Computed values

We ran rVV10 on Cu$_2$SnSiO$_6$ (Pmm2) (in the unit cell of Cu$_2$SnGeO$_6$) (remark: without LO-TO splitting) and found that its highest zone-center phonon frequency is 854 cm-1.
We ran PBEsol on Al$_2$Sn$_2$Se$_3$S (Fmm2) (uniaxial strain ∥ [010]: -3%) (remark: without LO-TO splitting) and found that its highest zone-center phonon frequency is 439 cm-1.
When NiMo$_3$Se$_8$ (R$\bar{3}$) is calculated with PBEsol (remark: without LO-TO splitting), the highest zone-center phonon frequency is 238 cm-1.
When RbSi (P-62m) is calculated with PBEsol (remark: without LO-TO splitting), the highest zone-center phonon frequency is 598 cm-1.
When BaMgAsH (P3m1) is calculated with PET-OMat-S (machine-learned potential) (remark: without LO-TO splitting), the highest zone-center phonon frequency is 933 cm-1.
When Be2CuAlTe4 (I-42m) is calculated with PBEsol (remark: without LO-TO splitting), the highest zone-center phonon frequency is 473 cm-1.
We ran HSE06 on CaAuHg$_3$ (I4mm) (remark: without LO-TO splitting) and found that its highest zone-center phonon frequency is 134 cm-1.
When RbScS$_2$O$_8$ (P$\bar{3}$m1) is calculated with r2SCAN (remark: without LO-TO splitting), the highest zone-center phonon frequency is 1299 cm-1.
We ran PBEsol on RbScS$_2$ (R$\bar{3}$m) (in the unit cell of RbYS$_2$) (remark: without LO-TO splitting) and found that its highest zone-center phonon frequency is 282 cm-1.
We ran PBEsol on Ba$_2$PbF$_6$ (Immm) (remark: without LO-TO splitting) and found that its highest zone-center phonon frequency is 308 cm-1.
When KAuI2 (P63/mmc) is calculated with HISS+SOC (remark: without LO-TO splitting), the highest zone-center phonon frequency is 212 cm-1.
When CdZn$_2$STe$_2$ (C222) is calculated with PET-OMAD-S (machine-learned potential) (remark: without LO-TO splitting), the highest zone-center phonon frequency is 245 cm-1.
We ran r2SCAN on RbNaPtH2 (R3m) (remark: without LO-TO splitting) and found that its highest zone-center phonon frequency is 2062 cm-1.
When InGa$_3$As$_2$Sb$_2$ (R3m) (biaxial ε$_∥$ = +1.5%, (11$\bar{2}$0) plane) is calculated with r2SCAN (remark: without LO-TO splitting), the highest zone-center phonon frequency is 245 cm-1.
When Y$_2$Cu$_2$Te (P$\bar{6}$m2) is calculated with HSEsol (remark: without LO-TO splitting), the highest zone-center phonon frequency is 238 cm-1.
When wurtzite InAs (P63mc) (-1.6% uniaxial strain along [0001]) is calculated with PBEsol (remark: without LO-TO splitting), the highest zone-center phonon frequency is 212 cm-1. In the lab, InAs (P63mc) shows a highest zone-centre phonon of 217.2 cm⁻¹ (nanostructure, 78 K, Raman scattering).